crystal	space group	system	experiment	method	remark	result
orthorhombic La2PdRh2Sn3	Amm2, No. 38	(001)-plane biaxial strain: -1%	-	DFT (r2SCAN)	-	volume 23.4 Å³ per atom
tetragonal AsBrCa3Cl2	P4/mmm, No. 123	lattice fixed to that of Ca3PBrCl2	-	DFT (r2SCAN)	-	elastic constant C33 114.5 GPa; elastic constant C44 21.12 GPa; Poisson's ratio (Hill average) 0.238; longitudinal speed of sound in a polycrystal 5.297 km/s; transverse speed of sound in a polycrystal 3.105 km/s; elastic Debye temperature 340.9 K
delafossite CuO2Y	R-3m, No. 166	-	-	MACE-MPA-0 (machine-learned potential)	-	shear modulus (Hill average) 37.62 GPa; Young's modulus (Hill average) 102.1 GPa; elastic constant C11 172.4 GPa; elastic constant C12 69.96 GPa; elastic constant C13 88.49 GPa; elastic constant C33 257.2 GPa
Pb3CdS4	Pmm2	-	-	DFT (r2SCAN)	-	density 6.988 g/cm³; mean distance to the nearest neighbour 2.757 Å; lattice constant a 4.185 Å; lattice constant b 11.63 Å; lattice constant c 4.211 Å; mean distance from the Cd site to its 4 nearest neighbours 2.680 Å
orthorhombic O6TeW	Cmmm, No. 65	(100)-plane biaxial strain: +0.8%	-	DFT-PBEsol	doubtful	hole mass (harmonic mean over directions) 1.688 m_e
tetragonal Ag2F3	P4/mmm, No. 123	-	-	DFT (r2SCAN)	-	density 5.156 g/cm³; mean distance to the nearest neighbour 2.209 Å; lattice constant a 4.617 Å; lattice constant c 4.120 Å; shortest distance from Ag to another atom 2.060 Å
FePt	Pm-3m	-	FePt (P4/mmm): volume 13.80 Å³/atom (diffraction)	SCAN+rVV10	not the ground state	volume 13.7 Å³ per atom
rhombohedral InSr	R-3m, No. 166	starting from the R-3m structure	-	HSE12s	-	volume 37.2 Å³ per atom
LiCrS2	C2/m	-	-	optB88-vdW	-	net magnetic moment 0.00 μB per atom
orthorhombic ordered MgP0.5Sb1.5	Cmc2_1, No. 36	-	-	PBEsol+D3(BJ)	doubtful: it includes the strain energy of another functional's geometry	formation energy 0.10 eV per atom
tetragonal BiIn2S	P4/mmm, No. 123	-	-	DFT-PBEsol	-	formation energy -0.16 eV per atom
orthorhombic ordered In0.8Al0.2P0.8Sb0.2	Imm2, No. 44	-	-	LAK	-	volume 27.2 Å³ per atom
Ru3Ga2B2	Cmmm	+3.6% uniaxial strain along [001]	-	DFT (r2SCAN)	-	volume 11.4 Å³ per atom
Mg3N2	P-3m1	-	-	DFT (r2SCAN)	-	volume 11.4 Å³ per atom
Ta3NbW2C3	P3m1	P3m1 order with 12% unlike pairs	-	r2SCAN+SOC	-	density of states within about 0.4 eV of the Fermi level 0.326 states/eV per atom; energy relative to the P3m1 order with 0% unlike pairs -9.155 meV/atom
tetragonal lutetium arsenate (LuAsO4)	I4_1/a, No. 88	-	-	hybrid DFT (HSE06)	-	calculated smallest direct gap 5.798 eV
cubic lead cobalt tungstate	-	-	-	DFT-PBEsol	-	density of states within about 0.2 eV of the Fermi level 0.438 states/eV per atom; spin polarisation near the Fermi level -99.43 %; largest spin moment on one atom 2.607 μB
C7H5NS5	P-1	-1.5% uniaxial strain along [100]	-	r2SCAN+D3(BJ)	-	longest distance from S to its first shell of neighbours 1.699 Å; mean transverse strain 0.384 %
tetragonal AsLaPdRhSb	P4/nmm, No. 129	(001)-plane biaxial strain: -4.5%	-	r2SCAN+rVV10	doubtful	density of states within about 0.2 eV of the Fermi level 0.407 states/eV per atom
triclinic C10H8Cl2F2N2Pt	P-1, No. 2	at a pressure of 1 GPa	-	rVV10	-	calculated smallest direct gap 2.223 eV
tetragonal CaNRh	P4_2/mmc, No. 131	-	-	SevenNet-l3i5 (machine-learned potential)	-	shear modulus (Hill average) 35.36 GPa; Young's modulus (Hill average) 94.17 GPa; elastic constant C11 221.2 GPa; elastic constant C12 104.6 GPa; elastic constant C13 56.58 GPa; elastic constant C33 85.63 GPa
trigonal C5NbSi2Ti2	P3m1, No. 156	-	-	SOGGA11	-	density of states within about 0.2 eV of the Fermi level 0.383 states/eV per atom
FeCo2B	Pnma	-	-	DFT (r2SCAN)	-	net magnetic moment 1.39 μB per atom
tetragonal Fe4Si4U	I4/m, No. 87	-	-	PBEsol+SOC	not the ground state; doubtful	density of states within about 0.2 eV of the Fermi level 1.277 states/eV per atom; largest spin moment on one atom 0.920 μB; largest orbital moment on one atom, in size 0.672 μB